{"compound": "Rb2Sn2O3", "space_group": "C2/m", "method": "r2SCAN", "volume [Å³ per atom]": 23, "observed": "Rb2Sn2O3 (R-3m): volume 23.07 Å³/atom (diffraction)"}